At the SCAN level, N_{C} (4-fold site) in hexagonal InAl₃C₃ in P6̄m2, No. 187 (substitution level 1/12) (remark: doubtful: it includes the strain energy of another functional's geometry) shows a ΔE_sub of -2.95 eV. At the rev-vdW-DF2 level, V_{Se}⁰ (site 1 of 6) in trigonal InGaSe₂ in P3m1, No. 156 (36-atom host supercell, chemical potentials taken from the elemental phases) shows an energy of formation of 2.95 eV. At the DFT (PBEsol) level, cubic sodium sulphide shows an atomic volume of 22.8 Å3/atom. In the lab, Na2S (Fm-3m) shows a volume of 23.39 Å³/atom (diffraction). According to DFT (PBEsol), a neutral In vacancy (site 3 of 3) in InGaTe2 in Pm (24-atom cell) has a density of states within about 0.4 eV of the Fermi energy of 0.360 states/eV per atom. At the DFT (PBEsol) level, the (010) surface of Ti2SiGe in C2/m (5.5 Å film) shows a density of states within about 0.2 eV of the Fermi energy of 0.925 states/eV per atom. At the PET-OMat-S (machine-learned potential) level, orthorhombic Pd₂GeSi in Pmn2₁, No. 31 shows an atomic volume of 15.8 Å3/atom. At the PET-OMat-S (machine-learned potential) level, hexagonal RhCo in P6̄m2, No. 187 shows a Voigt–Reuss–Hill shear modulus of 107.6 GPa, a Hill-averaged Young's modulus of 257.5 GPa, a C11 of 300.9 GPa, a C12 of 64.46 GPa, a C13 of 57.27 GPa and a C33 of 313.0 GPa. At the DFT-LDA level, Si7CGe6 in Cm shows a lattice constant a of 12.48 Å, a cell length b of 3.780 Å, a c of 11.32 Å and a β (conventional cell) of 95.55 deg. According to PBE+D3(BJ), V_{Na}⁰ (11-fold site) in hexagonal Na₆PBi in P6̄m2, No. 187 (24-atom host supercell, chemical potentials taken from the elemental phases) (remark: doubtful: it includes the strain energy of another functional's geometry) has an energy of formation of 1.17 eV. According to PBE0, Pb_{Al} in rhombohedral scandium aluminate (ScAlO₃) in R3c, No. 161 (25% Pb doping) has a computed largest gap near E_F of 2.691 eV, a computed HOMO-LUMO energy gap ΔE_HL of 1.752 eV, a total magnetization of the cell of 1 Bohr magnetons and a maximum local spin moment of 0.158 Bohr magnetons. At the PET-MAD-S 1.6 (machine-learned potential) level, monoclinic InGaAl₄N₆ in Cm, No. 8 shows an atomic volume of 11.4 Å3/atom. At the DFT-LDA level, Hᵢ⁰ in tetragonal InAl₂Sb₃ in I4̄m2, No. 119 (30-atom host supercell, chemical potentials taken from the elemental phases) (remark: doubtful: it includes the strain energy of another functional's geometry) shows an energy of formation of 1.13 eV. According to DFT (PBE), the hcp rhodium metal(101̄1) surface in P6₃/mmc, No. 194 (4.2 Å thick) has a WF of 5.01 eV. Experimentally, Rh (Fm-3m) has a work function of 5.03 eV (photoelectric). At the HSE06 hybrid DFT level, trigonal Sn₅SiC₆ in P31m, No. 157 shows a computed E_g of 2.41 eV. At the optB86b-vdW level, a nanosheet of monoclinic hafnium trisulfide (HfS₃) in P2₁/m, No. 11 (layer count 2) shows a computed E_g of 1.02 eV. As measured, bulk HfS3 (ZrSe3 type, P21/m) has an optical gap of 2.8 eV (optical absorption). At the PBE+D3(BJ) level, Nb_{Sn} (next to 6 S) in trigonal Sn₃S₄Se₂ in P3̄m1, No. 164 (substitution level 1/12) shows a lattice constant a of 3.720 Å, a c of 17.59 Å, an average nearest-neighbor distance at the 6-coordinate dopant site of 2.495 Å and a volume change per atom of -1.128 %. At the DFT (PBE) level, the (110) surface of HfTiN in Pmn21 (8.0 Å film) shows a density of states within about 0.2 eV of the Fermi energy of 1.038 states/eV per atom. According to DFT (PBEsol), monoclinic SnGe₂SiO₈ in Pm, No. 6 has an ε_∞ (isotropic average) of 4.255 and a n_∞ (orientational average) of 2.063. According to BLYP, the indium(III) antimonide-I(110) surface (4.7 Å thick) has an ionization energy of 4.54 eV. As measured, it has an ionisation energy of 4.77 eV (single crystal, (110) face, 300 K, p-type, 5e14 cm-3, photoelectric emission). At the DFT-LDA level, monoclinic Zr₂GeSi₃N₈ in C2/m, No. 12 (remark: doubtful: the cell and its end members may not have kept one structure) shows a mixing enthalpy with respect to R3̄m Ge₃Si₃N₈ and R3̄m Zr₃Si₃N₈ of 70.31 meV atom⁻¹. According to r²SCAN+D3(BJ), a sheet of PbHgTe2 in R3m (1 layer) has a cleavage energy E_cl of 0.27 J/m2. At the PET-OMAD-S (machine-learned potential) level, the (010) surface of In2Ga2As3Sb in Cm (4.2 Å film) shows a surface energy γ of 0.44 J/m2. At the DFT (PBEsol) level, Ga_{Si} (site 1 of 2) in trigonal HfSiC₂ in P3m1, No. 156 (substitution level 1/18) shows a computed largest gap near E_F of 1.035 eV and a computed HOMO-LUMO energy gap ΔE_HL of 0.000 eV. At the DFT (PBE) level, a neutral O vacancy in rutile SnO2 in P42/mnm (24-atom cell, O-rich) shows an energy of formation of 3.83 eV.